Calculated properties

| Compound | Symmetry | System | Theory | Remark | Result | measured |
|---|---|---|---|---|---|---|
| Rh$_{4}$Zn$_{3}$Sn | I4/mmm | - | DFT (PBEsol) | - | ΔH$_{f}$ -0.5 eV per atom | - |
| Co$_{2}$Ni$_{3}$Pt$_{5}$Cu$_{6}$ | P1 | ordering with P1 symmetry, 47% of pairs unlike | SevenNet-0 (machine-learned potential) | - | energy relative to the P1 ordering with 59% unlike pairs 54.92 meV/atom | - |
| BaSrScTiO6 | F-43m | - | MS-B86bl | - | ΔH$_{f}$ -2.9 eV per atom | - |
| C14H20CuF12N2O2 | P2/c | - | DFT-LDA | - | volume per atom 9 Å3/atom | volume 10.31 Å³/atom (295 K, diffraction) |
| Ta$_{4}$MgC$_{2}$As | P$\bar{6}$m2 | - | r2SCAN meta-GGA | - | N(E) within ~0.2 eV of E$_{F}$ 0.349 states/eV per atom; shear modulus (VRH average) 109.4 GPa; E$_{VRH}$ 266.1 GPa; single-crystal elastic constant C11 298.3 GPa; single-crystal elastic constant C12 50.70 GPa; single-crystal elastic constant C13 112.2 GPa | - |
| PbRhF6 | R-3 | - | r2SCAN meta-GGA | - | ΔH$_{f}$ -2.1 eV per atom | - |
| Ti2Cu3 | I4/mmm | +1% biaxial strain in the (001) plane, other dimensions held | r2SCAN meta-GGA | doubtful | strain energy per atom 2.691 meV/atom; average in-plane stress (tensile positive) 3.001 GPa | - |
| CrNbZn4 | F-43m | - | DFT (PBEsol) | - | N(E) within ~0.2 eV of E$_{F}$ 0.331 states/eV per atom; spin polarization near E$_{F}$ -54.59 %; max. atomic spin moment m$_{s}$ 2.093 μB | - |